First-principles data

Task: estimate the HSEsol result for zinc blende SiGe (+2.4% equibiaxial strain in (110)).
Answer: calculated smallest direct gap 1.844 eV

Task: estimate the LAK result for HfAlC2 (R-3m).
Answer: density of states within about 0.2 eV of the Fermi level 0.514 states/eV per atom and mean Fermi velocity 4.680 10⁵ m/s

Task: estimate the DFT (PBEsol) result for TiIrPd2Si4 (Pm) ((001)-plane biaxial strain: +2%, cell clamped out of plane).
Answer: mean distance to the nearest neighbour 2.485 Å, shortest distance from Ti to its first shell of neighbours 2.545 Å and longest distance from Ti to its first shell of neighbours 2.545 Å

Q: What does r2SCAN meta-GGA give for Ga2PAs (Pmn2_1) ((001)-plane biaxial strain: +2%, cell clamped out of plane)?
A: The calculated smallest direct gap is 1.245 eV.
In the lab, GaP0.5As0.5 (alloy, F-43m) shows a smallest direct gap of 2.04 eV (polycrystal, 1e+17 carriers per cm³, 300 K, electroreflectance).

Task: estimate the r2SCAN meta-GGA result for B4AlNP4 (R3m).
Answer: formation energy -0.65 eV/atom

Task: estimate the DFT (PBEsol) result for cubic SrTiO3 (Pm-3m) ([001] axis strained uniaxially by +3%).
Answer: calculated band gap 1.77 eV
In experiments on unstrained SrTiO3 (cubic perovskite, Pm-3m), the band gap is 3.2 eV.

Task: estimate the HSE06@PBE result for MgGe2O3 (P4mm) (keeping the MgSn2O3 lattice).
Answer: calculated band gap 2.09 eV

Q: What does r2SCAN+rVV10 give for PbSnO3 (Pm-3m) (keeping the PbTiO3 lattice)?
A: The mean electron effective mass is 0.29 m_e.

Task: estimate the MACE-MPA-0 (machine-learned potential) result for In5GaAs6 (P-4m2).
Answer: lowest optical phonon at the zone centre (negative if imaginary) 39.32 cm⁻¹

Task: estimate the DFT (PBEsol) result for Be12Pt (I4/mmm) ([001] axis strained uniaxially by +2.25%).
Answer: density of states within about 0.4 eV of the Fermi level 0.155 states/eV per atom

Q: What does r2SCAN+D3(BJ) give for GaB5N6 (P-62m) (-2.4% equibiaxial strain in (11-20))?
A: The lattice constant a is 4.460 Å, the lattice constant c is 6.296 Å, the density is 3.133 g/cm³, the mean distance to the nearest neighbour is 1.468 Å, the shortest distance from Ga to its first shell of neighbours is 1.743 Å and the longest distance from Ga to its first shell of neighbours is 1.745 Å.

Task: estimate the BLYP result for WMo5 (P2/m).
Answer: density of states within about 0.2 eV of the Fermi level 0.613 states/eV per atom

Q: What does r2SCAN meta-GGA give for BaTiSi3O9 (P-6c2) (-0.5% biaxial strain in the (10-10) plane)?
A: The volume is 13.4 Å³/atom.
In experiments on unstrained BaTiSi3O9 (P-6c2), the volume is 13.31 Å³/atom (diffraction).

Q: What does GFN1-xTB (tight binding) give for anatase (TiO2) ([001] axis strained uniaxially by -2.4%)?
A: The volume is 10.1 Å³/atom.
As measured, unstrained TiO2 (I41/amd) has a volume of 11.17 Å³/atom (diffraction).

Task: estimate the DFT (PBE) result for MgCu2VO4 (P-6m2) ((0001)-plane biaxial strain: -1.5%, cell clamped out of plane).
Answer: mean distance to the nearest neighbour 1.921 Å, shortest distance from V to its first shell of neighbours 1.871 Å and longest distance from V to its first shell of neighbours 1.881 Å

Task: estimate the CHGNet 0.3.0 (machine-learned potential) result for CsCl-type RuAl.
Answer: longitudinal speed of sound in a polycrystal 5.768 km/s, transverse speed of sound in a polycrystal 2.404 km/s and elastic Debye temperature 340.2 K